First-principles data

HSEsol run on Cu4AgAl5 (P4/mmm), +2.4% uniaxial strain along [110], other dimensions held finished: mean density of states in a window of roughly ±0.2 eV centred on EF = 0.253 states/eV per atom, ΔE vs. the undeformed cell = 5.179 meV atom⁻¹, uniaxial tensile stress (negative in compression) = 4.885 GPa
PET-MAD-S 1.6 (machine-learned potential) run on HgCdSTe (R3m) (remark: without LO-TO splitting) finished: highest-frequency Γ mode without LO–TO splitting = 268 cm^-1
HSE run on Ca2Ag2GaSn3 (Cm), at 0.5 GPa finished: volume per atom = 24 Å3/atom
r2SCAN+rVV10 run on HfSnS4 (P2/m) finished: ΔHf = -1.2 eV per atom
SevenNet-0 (machine-learned potential) run on BaPdGa (P21/c) finished: incompressibility = 27 GPa
HSE run on CaC4O4 (I41/amd) finished: lattice parameter a = 6.937 Å, cell length c = 10.24 Å, mass density = 2.050 g/cc, mean nearest-neighbor separation = 1.367 Å [lab value: a = 6.878, c = 10.201 Å (SrADC type, tetragonal, 300 K, X-ray diffraction)]
GGA-PBEsol run on PdNi7Si8 (Cm), -1% biaxial strain in the (010) plane finished: mean density of states in a window of roughly ±0.4 eV centred on EF = 0.275 states/eV per atom, ΔE vs. the undeformed cell = 1.638 meV atom⁻¹, mean in-plane stress (negative in compression) = -1.543 GPa
rigid-ion Morse (force field) run on MgCo2O3 (C2/m) (remark: without LO-TO splitting) finished: highest-frequency Γ mode without LO–TO splitting = 681 cm^-1